Formula, Space group, System, Method, Remark, Result, measured
trigonal Ga₂ScN₃, "P3m1, #156", keeping the Ga₂AlN₃ lattice, DFT-PBEsol, -, nearest-neighbor distance averaged over all atoms 1.901 angstrom; mean bond length between the Sc site and its 4 nearest neighbours 1.987 angstrom, -
InAlSb2, F-43m, -, DFT-PBE, -, harmonic mean of the directional hole effective masses 0.111 m_e, -
orthorhombic ScTaO₄, "Cmc2₁, #36", [100] axis strained uniaxially by +1.2%, DFT-PBE, -, E_strain 0.864 meV/atom; axial stress under uniaxial loading (tensile positive) 2.026 GPa, -
tetragonal perovskite SrZrO₃, -, -, DFT-PBE, -, V/N 14.2 A^3/atom, SrZrO3 (Pnma): volume = 13.79 Å³/atom (diffraction)
rhombohedral CdCO₃, "R-3c, #167", keeping the MnCO₃ lattice, DFT-PBE, -, nearest-neighbor distance averaged over all atoms 1.468 angstrom; mean bond length between the Cd site and its 6 nearest neighbours 2.215 angstrom, -
monoclinic Ta₄WTi₂C₇, "Cm, #8", "-2.4% (001) biaxial strain, out-of-plane dimension fixed", DFT (LDA), "doubtful: the average over energy may be far from the value at the Fermi level itself, and can even change the other way", average DOS within approximately ±0.4 eV of the Fermi level 0.308 states/eV per atom, -
trigonal Cd₆SeSTe₄, "P3, #143", -, SevenNet-l3i5 (machine-learned potential), -, V/N 33.5 A^3/atom, -
In3Al2GaSb3As3, Cm, -, DFT-PBEsol, -, average DOS within approximately ±0.4 eV of the Fermi level 0.092 states/eV per atom, -
orthorhombic TiW₂NbSi₄, "Pmm2, #25", -, rSCAN, -, average DOS within approximately ±0.2 eV of the Fermi level 0.457 states/eV per atom, -
SnS, P63mc, -, rev-vdW-DF2, without LO-TO splitting, highest-frequency Γ mode without LO–TO splitting 260 1/cm, -
Hf4CN, P2/c, on the lattice of Ti4CN, DFT-PBE, -, average DOS within approximately ±0.4 eV of the Fermi level 0.434 states/eV per atom, -
orthorhombic MgSnSiO₅, "Amm2, #38", -, r2SCAN+SOC, -, theoretical E_gap 3.08 eV, -
monoclinic ordered Ta₀.₂₅Nb₀.₇₅P, "Pm, #6", -, DFT-PBE, -, lattice parameter along the a axis 6.384 angstrom; unit cell dimension b 3.337 angstrom; c-axis length 6.589 angstrom; ρ 7.030 g/cm3; nearest-neighbor distance averaged over all atoms 2.452 angstrom; interaxial angle β in the conventional cell 100.9 °, -
tetragonal BaSnO₂S, "P4/mmm, #123", -, RPBE, doubtful, average DOS within approximately ±0.2 eV of the Fermi level 0.167 states/eV per atom, -
Mg2Sc2AlGaO8, Pm, -, MACE-MPA-0 (machine-learned potential), -, formation enthalpy -3.04 eV atom⁻¹, -
hexagonal Ni₃Pd, "P-6m2, #187", -, EAM (force field), -, lowest q = 0 optical phonon frequency ν_opt (minus sign if imaginary) 66.94 1/cm, -